Simulation summary

We ran DFT-HSE06 on O-site N (N_O) (site 2 of 4) in CaO8SrU2 (#10) (1 out of 16) (remark: doubtful) and found that its theoretical width of the largest electronic gap close to E_F is 1.740 eV.
When a neutral native Ni interstitial (Ni_i) in INaNiO6 (#149) (periodic cell with 27 atoms) is calculated with DFT-HSE06, the theoretical width of the largest electronic gap close to E_F is 2.352 eV, the theoretical highest occupied to lowest unoccupied eigenvalue gap is 2.352 eV, the total magnetic moment per cell is 4 μ_B and the highest spin magnetic moment among all atomic sites is 0.884 μ_B.
When a neutral Se vacancy (V_Se) (site 2 of 8) in GaIn3Se4 (#1) (periodic cell with 32 atoms) is calculated with B1WC, the theoretical width of the largest electronic gap close to E_F is 1.110 eV and the theoretical highest occupied to lowest unoccupied eigenvalue gap is 1.110 eV.
We ran r2SCAN+D3(BJ)-ATM on Mg substituting for Sc (site 2 of 2) in Y3Sc2In3N8 (Cm) (1 in 4) and found that its theoretical width of the largest electronic gap close to E_F is 1.734 eV and its theoretical highest occupied to lowest unoccupied eigenvalue gap is 0.000 eV.
We ran DFT-HSE06 on a neutral H interstitial defect (H_i) in Ga3Mo (#136) (periodic cell with 32 atoms) and found that its theoretical width of the largest electronic gap close to E_F is 0.402 eV and its theoretical highest occupied to lowest unoccupied eigenvalue gap is 0.000 eV.
We ran DFT-HSE06 on Ta-site Ge (Ge_Ta) (site 1 of 2) in triclinic BiO4Ta (1 out of 4) and found that its theoretical width of the largest electronic gap close to E_F is 3.201 eV, its theoretical highest occupied to lowest unoccupied eigenvalue gap is 0.898 eV, its total magnetic moment per cell is 1 μ_B and its highest spin magnetic moment among all atomic sites is 0.287 μ_B. In experiments on undoped BiO4Ta (P-1), the band gap is 3.06 eV (powder, UV-vis diffuse reflectance).
When a neutral Mg vacancy in SrMg2WN4 (Pmn21) (32-atom cell) is calculated with DFT-HSE06, the theoretical width of the largest electronic gap close to E_F is 2.893 eV, the theoretical highest occupied to lowest unoccupied eigenvalue gap is 0.427 eV, the total magnetic moment per cell is 2 μ_B and the highest spin magnetic moment among all atomic sites is 0.476 μ_B.
When ilmenite-type ZnTiO3 (R-3) is calculated with DFT-PBEsol, the theoretical width of the largest electronic gap close to E_F is 3.067 eV and the theoretical highest occupied to lowest unoccupied eigenvalue gap is 3.067 eV. Experiment gives it a band gap of 3.1 eV.
We ran DFT-HSE06 on a neutral F vacancy (V_F) (4-fold site) in F3Li2Rb (#139) (periodic cell with 30 atoms) and found that its theoretical width of the largest electronic gap close to E_F is 6.654 eV, its theoretical highest occupied to lowest unoccupied eigenvalue gap is 1.700 eV, its total magnetic moment per cell is 1 μ_B and its highest spin magnetic moment among all atomic sites is 0.014 μ_B.
We ran DFT-r2SCAN on In-site Co (Co_In) in pyrochlore In2O7Si2 (1 out of 8) and found that its theoretical width of the largest electronic gap close to E_F is 1.022 eV and its theoretical highest occupied to lowest unoccupied eigenvalue gap is 0.372 eV.
When Se substituting for Zn (site 2 of 3) in 6H-ZnS (P63mc) (1 in 18) is calculated with CAM-B3LYP (remark: doubtful: the cell isn't fully relaxed), the theoretical width of the largest electronic gap close to E_F is 5.038 eV and the theoretical highest occupied to lowest unoccupied eigenvalue gap is 5.038 eV. When undoped ZnS (6H, P63mc) is measured, the band gap is 3.84 eV.
We ran AM05+U on Mo-site Mn (Mn_Mo) in Mg2Mo3O8 (#186) (1 out of 6) (remark: doubtful: a label or description may not fit the structure that was computed) and found that its theoretical width of the largest electronic gap close to E_F is 0.566 eV and its theoretical highest occupied to lowest unoccupied eigenvalue gap is 0.566 eV.
We ran HSE12s on Cu-site Cr (Cr_Cu) in BC4CuN4 (#215) (1 out of 4) and found that its theoretical width of the largest electronic gap close to E_F is 3.008 eV, its theoretical highest occupied to lowest unoccupied eigenvalue gap is 3.008 eV, its total magnetic moment per cell is 5 μ_B and its highest spin magnetic moment among all atomic sites is 3.985 μ_B.
We ran DFT-HSE06 on a neutral H interstitial in Rb2H2SeO2Cl4 (Cmc21) (44-atom cell) (remark: doubtful: a hybrid seldom loses a moment, so this one has probably kept a false state from its start) and found that its theoretical width of the largest electronic gap close to E_F is 2.186 eV, its theoretical highest occupied to lowest unoccupied eigenvalue gap is 0.000 eV, its total magnetic moment per cell is 0.000 μ_B and its highest spin magnetic moment among all atomic sites is 0.000 μ_B.
We ran DFT-r2SCAN on Ga-site Ge (Ge_Ga) (site 5 of 6) in AlGa6N7 (#160) (doped with 16.7% germanium) (remark: doubtful) and found that its theoretical width of the largest electronic gap close to E_F is 1.305 eV.
We ran DFT-HSE06 on GaInP2 (#160) and found that its theoretical width of the largest electronic gap close to E_F is 1.531 eV and its theoretical highest occupied to lowest unoccupied eigenvalue gap is 1.531 eV. Experiment gives Ga0.5In0.5P (alloy, F-43m) a band gap of 1.9 eV (298 K, direct, random alloy (disordered Ga/In)).
When Sc-site Al (Al_Sc) (site 3 of 4) in N8Sc7Y (#47) (1 out of 14) is calculated with PBE0, the theoretical width of the largest electronic gap close to E_F is 1.717 eV and the theoretical highest occupied to lowest unoccupied eigenvalue gap is 1.717 eV.
We ran HISS on a neutral Cu interstitial defect (Cu_i) in BLaO5Si (#144) (periodic cell with 24 atoms) and found that its theoretical width of the largest electronic gap close to E_F is 3.106 eV, its theoretical highest occupied to lowest unoccupied eigenvalue gap is 1.788 eV and its total magnetic moment per cell is 1 μ_B.
We ran B1WC on a neutral In-on-Al antisite defect (In_Al) (site 2 of 2) in Al3Ga4InP8 (#115) (periodic cell with 32 atoms) and found that its theoretical width of the largest electronic gap close to E_F is 2.201 eV and its theoretical highest occupied to lowest unoccupied eigenvalue gap is 2.201 eV.
We ran r2SCANh on Bi substituting for Nb in ferroelectric LiNbO3 (R3c) (1 in 8) and found that its theoretical width of the largest electronic gap close to E_F is 3.247 eV and its theoretical highest occupied to lowest unoccupied eigenvalue gap is 3.247 eV. Experiment gives undoped LiNbO3 (R3c) an optical gap of 3.81 eV (powder, direct allowed Tauc fit, UV-Visible Tauc plot).
When CN2Zn (#122) is calculated with DFT-r2SCAN, the theoretical width of the largest electronic gap close to E_F is 3.863 eV and the theoretical highest occupied to lowest unoccupied eigenvalue gap is 3.863 eV. Measurements on it find a band gap of 4.32 eV (indirect gap).
When Mg2ScTaO6 (R3) is calculated with DD-r2SCANH, the theoretical width of the largest electronic gap close to E_F is 7.266 eV and the theoretical highest occupied to lowest unoccupied eigenvalue gap is 7.266 eV.
When CdAt3 (C2) is calculated with DFT-HSE06, the theoretical width of the largest electronic gap close to E_F is 2.325 eV and the theoretical highest occupied to lowest unoccupied eigenvalue gap is 2.325 eV.
When rock-salt CdS (Fm-3m) is calculated with optB88-vdW, the theoretical width of the largest electronic gap close to E_F is 0.219 eV and the theoretical highest occupied to lowest unoccupied eigenvalue gap is 0.219 eV. Measurements on CdS (wurtzite, zincblende) find a band gap of 2.42 eV (300 K, direct).